Computed values

| formula | symmetry | case | method | remark | volume [Å³/atom] | observed |
|---|---|---|---|---|---|---|
| VMoN2 | Pmm2, No. 25 | - | PBEsol | - | 9.1 | - |
| Ag2InGa | P4/mmm | - | SevenNet-0 (machine-learned potential) | doubtful: it relaxed to a cell whose proportions differ from the given one's by over 8% | 19.4 | - |
| Ga3PSb2 | Imm2, No. 44 | - | PET-OMAD-S (machine-learned potential) | - | 25.3 | - |
| TiMo3 | Cmmm | - | PET-OMat-S (machine-learned potential) | - | 15.9 | - |
| nitratine (NaNO3) | R-3c | - | PET-OMAD-S (machine-learned potential) | - | 12.5 | volume 12.28 Å³/atom (diffraction) |
| Ti2InN MAX phase | - | - | PBEsol | - | 14.0 | - |
| rock-salt CaO | Fm-3m | -1.5% uniaxial strain along [001] | PBE | - | 14.2 | unstrained CaO (Fm-3m): volume 13.95 Å³/atom (298 K, diffraction) |
| L10 titanium aluminide | - | at 6 GPa | r²SCAN | - | 15.3 | - |